YTi3 in Cmcm, on the lattice of ScTi3 by DFT (r2SCAN) → EPC constant λ 0.430, electron MFP at 300 K 2.971 nm
Ir2GeSb in Pmc21, no. 26 by DFT (r2SCAN) → EPC constant λ 0.216, electron MFP at 300 K 14.02 nm
V3W5 in Im-3m, on the lattice of Nb3W5 by DFT-PBEsol → EPC constant λ 0.243, electron MFP at 300 K 13.46 nm
ScNiAl2 in Cmcm, no. 63 by DFT (r2SCAN) → EPC constant λ 0.251, electron MFP at 300 K 10.11 nm
HfTaNb in Imma, no. 74 by DFT-PBEsol (remark: doubtful) → EPC constant λ 1.382, electron MFP at 300 K 1.030 nm; vs experiment: HfTaNb (alloy, Im-3m): electron–phonon coupling constant = 0.868 (by McMillan's formula, McMillan formula)
Zr3Al in Pmmn, no. 59 by DFT-PBEsol → EPC constant λ 0.634, electron MFP at 300 K 2.130 nm
MgScCu4 in F-43m, no. 216, with the lattice vectors of MgYCu4 by DFT-PBEsol → EPC constant λ 0.290, electron MFP at 300 K 8.672 nm
TiNbTaC3 in Imm2, no. 44 by DFT (r2SCAN) → EPC constant λ 0.650, electron MFP at 300 K 5.052 nm
Ti2NbCu in Fm-3m by DFT (r2SCAN) → EPC constant λ 0.556, electron MFP at 300 K 2.789 nm
IrO2 in P42/mnm, +1% uniaxial strain along [100] by DFT (r2SCAN) → EPC constant λ 0.167, electron MFP at 300 K 15.39 nm
MgCuPdAu in Pmmm, no. 47, with the lattice vectors of MgPtPdAu by DFT-PBEsol → EPC constant λ 0.133, electron MFP at 300 K 31.09 nm
Zr2NbMo5 in C2/m by DFT (r2SCAN) → EPC constant λ 0.593, electron MFP at 300 K 6.468 nm
TiAgInSn in Pmmm, no. 47 by DFT (r2SCAN) → EPC constant λ 0.357, electron MFP at 300 K 8.656 nm
TaB3 in C2/m, no. 12, with the lattice vectors of VB3 by DFT (r2SCAN) → EPC constant λ 0.156, electron MFP at 300 K 41.65 nm
TaTiGe2Si2 in C2/m, no. 12 by DFT (r2SCAN) → EPC constant λ 0.457, electron MFP at 300 K 6.577 nm
CaYCuAg in F-43m, no. 216, with the lattice vectors of CaYAuAg by DFT (r2SCAN) → EPC constant λ 0.520, electron MFP at 300 K 5.584 nm